DFT results

crystal  space group  case  experiment  method  result
Li2MgGeO4  Pmn2_1, #31  -  -  r2SCAN  mean atomic volume 10.7 Å3/atom
TeSe  P1  -  -  optB86b-vdW  net magnetization 0.00 μB per atom
Sc12Ni5Bi  Immm  -  -  r2SCAN  mean atomic volume 19.9 Å3/atom
BaNi2P2  I4/mmm, #139  -  superconducting temperature = 3 K  isotropic Eliashberg theory in r2SCAN  T_c (iso. Eliashberg, r2SCAN) 3.4 K
Mn3RhAs4  P2/m  (011) surface  -  r2SCAN  electron work function 4.93 eV
CdIn2GeN4  I-42m, #121  -  -  DD-r2SCANH with spin-orbit coupling  DD-r²SCANH E_g(min. direct) − E_g(fundamental) 0.00 eV
nickelphosphide (Ni3P)  -  -  formation enthalpy = -220 kJ/mol  r2SCAN  heat of formation -0.44 eV per atom
AgCd2AlS4  I-42m  (101) surface  -  r2SCAN+rVV10  surface formation energy 0.63 J/m^2